Calculated properties

According to MACE-MPA-0 (machine-learned potential), YIn2AlN4 (I4/mmm, tetragonal) has a stiffness matrix element C44 of 113.7 GPa, an isotropic Poisson ratio (VRH) of 0.272, a polycrystalline longitudinal elastic wave velocity v_l of 6.704 km/s, an aggregate shear-wave velocity V_S of 3.753 km/s and an elastic Debye temperature θ_D of 536.0 K.
At the PBE level, body-centered cubic potassium metal shows a stiffness matrix element C44 of 2.69 GPa, an isotropic Poisson ratio (VRH) of 0.347, a polycrystalline longitudinal elastic wave velocity v_l of 2.446 km/s, an aggregate shear-wave velocity V_S of 1.183 km/s and an elastic Debye temperature θ_D of 94.47 K. Experimentally, K (Im-3m) has a C44 of 1.9 GPa (300 K), a Poisson's ratio of 0.352, a longitudinal speed of sound of 2.47 km/s (293 K), a transverse speed of sound of 1230 m/s (bcc) and a Debye temperature of 91 K (calorimetric, limit T to 0 K).
At the GFN1-xTB (tight binding) level, Al2PAs (R3m, rhombohedral) shows a stiffness matrix element C44 of 29.46 GPa, an isotropic Poisson ratio (VRH) of 0.290, an estimated Vickers hardness (empirical correlation) of 5.071 GPa, a polycrystalline longitudinal elastic wave velocity v_l of 6.057 km/s, an aggregate shear-wave velocity V_S of 3.294 km/s and an elastic Debye temperature θ_D of 393.8 K.
At the SevenNet-0 (machine-learned potential) level, Cd2STe (P3m1, trigonal) shows a stiffness matrix element C44 of 9.26 GPa, an isotropic Poisson ratio (VRH) of 0.378, a polycrystalline longitudinal elastic wave velocity v_l of 3.194 km/s, an aggregate shear-wave velocity V_S of 1.413 km/s and an elastic Debye temperature θ_D of 151.0 K.
According to PET-OMat-S (machine-learned potential), HfTiVN3 (P3m1, trigonal) has a stiffness matrix element C44 of 169.5 GPa, an isotropic Poisson ratio (VRH) of 0.257, a polycrystalline longitudinal elastic wave velocity v_l of 6.949 km/s, an aggregate shear-wave velocity V_S of 3.974 km/s and an elastic Debye temperature θ_D of 607.7 K.
At the PET-OMat-S (machine-learned potential) level, GdHf2Ge2 (I4/mmm, tetragonal) shows a stiffness matrix element C44 of 49.81 GPa, an isotropic Poisson ratio (VRH) of 0.324, a polycrystalline longitudinal elastic wave velocity v_l of 3.679 km/s, an aggregate shear-wave velocity V_S of 1.877 km/s and an elastic Debye temperature θ_D of 224.2 K.
At the PET-OMat-S (machine-learned potential) level, PdNiSi4 (R-3m) (remark: doubtful: it relaxed to a cell whose proportions differ from the given one's by over 8%) shows a stiffness matrix element C44 of 27.83 GPa.
According to PET-OMat-S (machine-learned potential), In2GaB2P5 (R3m) has a stiffness matrix element C44 of 37.62 GPa, an isotropic Poisson ratio (VRH) of 0.285, an estimated Vickers hardness (empirical correlation) of 6.032 GPa, a polycrystalline longitudinal elastic wave velocity v_l of 5.640 km/s, an aggregate shear-wave velocity V_S of 3.094 km/s and an elastic Debye temperature θ_D of 385.3 K.
At the SevenNet-0 (machine-learned potential) level, TeMoO6 (P4mm, tetragonal) shows a stiffness matrix element C44 of 52.00 GPa, an isotropic Poisson ratio (VRH) of 0.248, a polycrystalline longitudinal elastic wave velocity v_l of 7.546 km/s, an aggregate shear-wave velocity V_S of 4.368 km/s and an elastic Debye temperature θ_D of 596.4 K.
At the LDA level, Pt (Fm-3m) shows a stiffness matrix element C44 of 88.85 GPa, an isotropic Poisson ratio (VRH) of 0.388, a polycrystalline longitudinal elastic wave velocity v_l of 4.256 km/s, an aggregate shear-wave velocity V_S of 1.819 km/s and an elastic Debye temperature θ_D of 249.8 K. In the lab, it shows a C44 of 73.4 GPa (single crystal, 300 K, inelastic X-ray scattering), a Poisson's ratio of 0.38 (fcc), a longitudinal speed of sound of 3.96 km/s (298 K), a transverse speed of sound of 1.67 km/s (298 K) and a Debye temperature of 230 K (fcc).
At the MACE-MPA-0 (machine-learned potential) level, ZnBi2SiO6 (R3, rhombohedral) shows a stiffness matrix element C44 of 24.01 GPa, an isotropic Poisson ratio (VRH) of 0.376, a polycrystalline longitudinal elastic wave velocity v_l of 3.908 km/s, an aggregate shear-wave velocity V_S of 1.744 km/s and an elastic Debye temperature θ_D of 255.9 K.
According to GFN1-xTB (tight binding), wurtzite indium(III) nitride has a stiffness matrix element C44 of 22.83 GPa, an isotropic Poisson ratio (VRH) of 0.335, an estimated Vickers hardness (empirical correlation) of 4.308 GPa, a polycrystalline longitudinal elastic wave velocity v_l of 4.325 km/s, an aggregate shear-wave velocity V_S of 2.155 km/s and an elastic Debye temperature θ_D of 277.8 K. In the lab, InN (P63mc) shows a Knoop hardness of 1140 kgf/mm² (wurtzite) and a Debye temperature of 660 K (calorimetric, fit over narrow temperature range, heat capacity Debye fit). In the lab, InN (P63mc) shows a C44 of 55 GPa (film, grazing-incidence inelastic x-ray scattering).
According to PET-OMat-S (machine-learned potential), Mg4As2Te (P-6m2, hexagonal) has a stiffness matrix element C44 of 3.71 GPa, an isotropic Poisson ratio (VRH) of 0.379, a polycrystalline longitudinal elastic wave velocity v_l of 4.086 km/s, an aggregate shear-wave velocity V_S of 1.801 km/s and an elastic Debye temperature θ_D of 193.9 K.
According to CHGNet 0.3.0 (machine-learned potential), In3ScN4 (R3m) has a stiffness matrix element C44 of 18.54 GPa, an isotropic Poisson ratio (VRH) of 0.393, a polycrystalline longitudinal elastic wave velocity v_l of 4.864 km/s, an aggregate shear-wave velocity V_S of 2.039 km/s and an elastic Debye temperature θ_D of 273.7 K.
At the PBE level, AuCo4GaS8 (F-43m, cubic) shows a stiffness matrix element C44 of 56.29 GPa, an isotropic Poisson ratio (VRH) of 0.301, a polycrystalline longitudinal elastic wave velocity v_l of 5.630 km/s, an aggregate shear-wave velocity V_S of 3.004 km/s and an elastic Debye temperature θ_D of 394.3 K.
At the SevenNet-0 (machine-learned potential) level, GaIn3As2Sb2 (P3m1) shows a stiffness matrix element C44 of 13.51 GPa.
According to MACE-MPA-0 (machine-learned potential), CaCdAsBr (P-6m2) has a stiffness matrix element C44 of 7.46 GPa, an isotropic Poisson ratio (VRH) of 0.405, a polycrystalline longitudinal elastic wave velocity v_l of 3.487 km/s, an aggregate shear-wave velocity V_S of 1.395 km/s and an elastic Debye temperature θ_D of 149.5 K.
At the MACE-MPA-0 (machine-learned potential) level, CrMoN2 (R-3m, rhombohedral) (remark: not the ground state; doubtful: it relaxed to a cell whose proportions differ from the given one's by over 8%) shows a stiffness matrix element C44 of 120.5 GPa, an isotropic Poisson ratio (VRH) of 0.324, a polycrystalline longitudinal elastic wave velocity v_l of 6.668 km/s, an aggregate shear-wave velocity V_S of 3.405 km/s and an elastic Debye temperature θ_D of 533.9 K.
According to PBE, 2H-indium(III) arsenide has a stiffness matrix element C44 of 20.37 GPa, an isotropic Poisson ratio (VRH) of 0.285, an estimated Vickers hardness (empirical correlation) of 3.680 GPa, a polycrystalline longitudinal elastic wave velocity v_l of 3.901 km/s, an aggregate shear-wave velocity V_S of 2.141 km/s and an elastic Debye temperature θ_D of 229.6 K. When InAs (F-43m) is measured, the Poisson's ratio is 0.3, the longitudinal speed of sound is 4.2 km/s and the transverse speed of sound is 2.35 km/s. When InAs (sphalerite, F-43m) is measured, the Knoop hardness is 384 kgf/mm² and the Debye temperature is 249 K.
According to PET-OMat-S (machine-learned potential), MnCuTe2 (P-3m1, trigonal) has a stiffness matrix element C44 of 11.52 GPa, an isotropic Poisson ratio (VRH) of 0.402, a polycrystalline longitudinal elastic wave velocity v_l of 3.203 km/s, an aggregate shear-wave velocity V_S of 1.296 km/s and an elastic Debye temperature θ_D of 156.2 K.
According to SevenNet-0 (machine-learned potential), Mg2Cd2Zn3O7 (R3m, rhombohedral) has a stiffness matrix element C44 of 23.80 GPa, an isotropic Poisson ratio (VRH) of 0.372, a polycrystalline longitudinal elastic wave velocity v_l of 5.468 km/s, an aggregate shear-wave velocity V_S of 2.472 km/s and an elastic Debye temperature θ_D of 347.6 K.
At the LDA level, hexagonal potassium bismuthide (P63/mmc, hexagonal) shows a stiffness matrix element C44 of 5.42 GPa, an isotropic Poisson ratio (VRH) of 0.280, a polycrystalline longitudinal elastic wave velocity v_l of 2.795 km/s, an aggregate shear-wave velocity V_S of 1.545 km/s and an elastic Debye temperature θ_D of 149.1 K.
According to PET-OMAD-S+D3(BJ) (machine-learned potential), Ge2S3Se (P3m1, trigonal) has a stiffness matrix element C44 of 16.73 GPa.
At the MACE-MPA-0 (machine-learned potential) level, Zn3HgSeSTe2 (P3m1, trigonal) shows a stiffness matrix element C44 of 13.79 GPa.